Computed values

| Formula | Space group | System | Theory | Remark | Result | expt. |
|---|---|---|---|---|---|---|
| MgZr3N | Pm-3m | - | r²SCAN | - | formation energy per atom -0.81 eV atom⁻¹ | - |
| monoclinic Hg$_3$ZnTe$_4$ | No. 6 | under uniaxial strain of -3.6% in the [100] direction | r2SCAN+D3(BJ)-ATM | doubtful: the gap is so narrow that the bands may be crossed or inverted | calculated E$_g$^dir 0.142 eV | - |
| trigonal Hf$_3$PtS$_3$Se$_5$ | No. 156 | - | HISS+SOC | - | calculated E$_g$^dir 1.813 eV | - |
| TaNb3P4O4 | Cm | - | r²SCAN | - | calculated density 4.682 g/cm³; avg. NN distance r$_{NN}$ 2.048 Å; unit cell dimension a 17.61 Å; cell parameter along the b axis 3.868 Å; unit cell dimension c 7.140 Å; lattice parameter β (conventional cell) 109.2 deg | - |
| HfTi3Mo2Pt2 | I4mm | +2.4% biaxial strain in the (110) plane | GGA-PBEsol | - | density of states within about 0.2 eV of the Fermi energy 0.640 states/eV per atom; strain-induced change in total energy 14.31 meV/atom; mean in-plane stress σ$_∥$ (positive = tensile) 6.101 GPa | - |
| Sb3AlN3P | P3m1 | - | DFT-LDA | - | density of states within about 0.2 eV of the Fermi energy 0.144 states/eV per atom | - |
| tetragonal LaAg$_2$Al$_2$ | No. 139 | under uniaxial strain of +3% in the [110] direction | rev-vdW-DF2 | without LO-TO splitting | maximum zone-center phonon frequency (no LO-TO splitting) 346 1/cm | - |
| tetragonal LuScAs$_2$O$_8$ | No. 119 | - | GGA-PBEsol | - | min. optical phonon freq. at Γ (imag. as negative) 84.15 1/cm; mean high-frequency relative permittivity 3.972; zero-frequency electronic refractive index (directional average) 1.993; linear birefringence (e-ray index minus o-ray index) 0.159 | - |
| orthorhombic Fe$_2$PtPd | No. 65 | - | MS0 | - | V/N 13.5 Å³/atom | - |
| cubic BaCa$_2$Mg | No. 225 | - | vdW-DF3-opt2 | - | V/N 37.0 Å³/atom | - |
| hexagonal AgCuCo$_2$O$_4$ | No. 187 | - | GGA-PBEsol | - | compression modulus 194 GPa | - |
| rock-salt TiC | Fm-3m | - | r²SCAN | - | V/N 10.1 Å³/atom | volume = 10.13 Å³/atom (diffraction) |
| cubic InPd$_2$Cu | No. 225 | - | MS0 | - | V/N 15.0 Å³/atom | - |
| tetragonal Ti$_4$SnGeAs$_2$Te$_4$ | No. 121 | pressure: 4.5 GPa | r2SCAN+D3(BJ) | - | min. optical phonon freq. at Γ (imag. as negative) 73.82 1/cm | - |
| rhombohedral InGaO$_3$ | No. 155 | - | GGA-PBEsol | without LO-TO splitting | maximum zone-center phonon frequency (no LO-TO splitting) 622 1/cm | - |
| orthorhombic Ga$_2$AlP$_2$As | No. 44 | biaxially strained by +2% in the (010) plane | r²SCAN | - | calculated E$_g$^dir 1.854 eV | - |
| Zr$_2$SnC MAX phase | No. 194 | - | r²SCAN | - | formation energy per atom -0.92 eV atom⁻¹ | - |
| trigonal InAl$_5$As$_3$Bi$_3$ | No. 156 | - | SevenNet-l3i5 (machine-learned potential) | - | compression modulus 43 GPa | - |
| tetragonal LiTaN$_2$ | No. 122 | - | GGA-PBEsol | - | shear modulus (VRH average) 43.34 GPa; polycrystalline Young's modulus (Hill) 109.8 GPa; elastic tensor component C$_{11}$ 109.0 GPa; elastic tensor component C$_{12}$ 42.28 GPa; elastic tensor component C$_{13}$ 71.03 GPa | - |
| tetragonal CaRhSi | No. 129 | - | HSE | - | elastic tensor component C$_{33}$ 55.49 GPa; elastic tensor component C$_{44}$ 49.15 GPa; isotropic Poisson ratio (VRH) 0.203; polycrystalline longitudinal sound velocity 5.301 km/s; shear sound speed (polycrystalline) 3.237 km/s; Debye temperature (elastic) 395.0 K | - |
| baddeleyite TiO$_2$ | - | - | r²SCAN | - | min. optical phonon freq. at Γ (imag. as negative) 132.6 1/cm; average lattice thermal conductivity at 300 K 9.821 W/m·K; average κ$_L$ at 300 K (isotopically pure) 9.871 W/m·K | TiO2 (P42/mnm): thermal conductivity = 8.4 W/(m K) (polycrystal, 300 K, sample density 4.175 g/cm3) |
| tetragonal ZrCoGe | No. 129 | - | GGA-PBEsol | without LO-TO splitting | maximum zone-center phonon frequency (no LO-TO splitting) 297 1/cm | - |
| tetragonal Li$_2$InGaTe$_4$ | No. 121 | - | r²SCAN | - | formation energy per atom -0.75 eV atom⁻¹ | - |
| trigonal TaVCN | No. 164 | - | GGA-PBEsol | - | density of states within about 0.2 eV of the Fermi energy 0.634 states/eV per atom; shear modulus (VRH average) 207.9 GPa; polycrystalline Young's modulus (Hill) 511.4 GPa; elastic tensor component C$_{11}$ 537.1 GPa; elastic tensor component C$_{12}$ 132.5 GPa; elastic tensor component C$_{13}$ 215.7 GPa | - |
| L12 FePd$_3$ | - | pressure: 7.5 GPa | HSE | - | density of states within about 0.2 eV of the Fermi energy 0.351 states/eV per atom; spin polarisation in the vicinity of the Fermi level -37.45 %; maximum site-projected spin moment 3.818 μB | FePd3 (Cu3Au type, Pm-3m) at ambient pressure: ordered moment = 2.7 μB (for Fe) |
| rock-salt InAs | - | - | HSE | - | V/N 22.9 Å³/atom | InAs (F-43m): volume = 27.79 Å³/atom (diffraction) |
| tetragonal Ni$_2$B | No. 140 | pressure: 1.5 GPa | r²SCAN | - | V/N 8.5 Å³/atom | Ni2B (I4/mcm) at ambient pressure: volume = 8.82 Å³/atom (diffraction) |
| tetragonal LiCuInAlS$_4$ | No. 82 | - | GGA-PBEsol | - | compression modulus 61 GPa | - |
| monoclinic Sn$_2$Cd$_2$Se$_3$Te | No. 6 | - | AM05 | - | calculated electronic band gap 0.00 eV | - |
| rhombohedral BiFeO$_3$ | - | biaxially strained by +1% in the (10$\bar{1}$0) plane | DFT-LDA | - | net magnetization 0.00 μ_B/atom | BiFeO3 (perovskite): saturation moment per atom = 0.01 μB (in a saturating field, 5 K, weak ferromagnetism of canted antiferromagnet, epitaxial film, SQUID magnetometry) |
| monoclinic KZrPO$_5$ | No. 15 | - | r2SCAN+D3(BJ) | - | calculated electronic band gap 4.39 eV | - |
| rhombohedral AuIn$_2$Sn$_2$Sb | No. 166 | - | GGA-PBEsol | - | electrical resistivity at 300 K 22.2 uOhm cm | - |